DFT results

Formula & Space group & Case & lab value & Functional & Remark & V/N [Å3/atom] \\
\hline
BaSr$_{3}$Zr$_{4}$O$_{12}$ & No. 111 & - & - & SevenNet-l3i5 (machine-learned potential) & - & 14.6 \\
BaSrZr$_{2}$O$_{6}$ & No. 160 & - & - & r2SCAN meta-GGA & - & 14.6 \\
orthorhombic tridymite (SiO$_{2}$) & No. 20 & - & volume 15.08 Å³/atom (diffraction) & N12 & - & 16.0 \\
AgBiTe$_{2}$ & No. 160 & - & AgBiTe2 (P-3m1): volume 29.89 Å³/atom (diffraction) & HSE06 hybrid DFT & doubtful: it relaxed to a cell whose proportions differ from the given one's by over 8% & 37.9 \\
WMo$_{2}$S$_{3}$Se$_{3}$ & No. 8 & - & - & HSE06+D3(BJ) & - & 17.8 \\
InScZnO$_{4}$ & No. 160 & -1% biaxial strain in the (0001) plane & - & PET-OMAD-S (machine-learned potential) & - & 12.4 \\
GaB$_{4}$AsSb$_{4}$ & No. 8 & -1.2% biaxial strain in the (001) plane & - & r2SCAN meta-GGA & - & 18.7 \\
BaCu$_{2}$Se$_{2}$ & No. 62 & -1.2% biaxial strain in the (001) plane & unstrained BaCu2Se2 (Pnma): volume 21.75 Å³/atom (diffraction) & r2SCAN meta-GGA & - & 21.4 \\
LiMgPt3Si & R3m & - & - & HSE06 hybrid DFT & - & 15.6 \\
Ta3W13 & Amm2 & at 5 GPa & - & r2SCAN meta-GGA & - & 16.0 \\
4H-SnS2 & P63mc & +1% uniaxial strain along [11-20] & - & HSE06+D3 & - & 23.5 \\
NiAs-type BaO & P63/mmc & -0.8% biaxial strain in the (11-20) plane & - & HSE06 hybrid DFT & - & 20.2 \\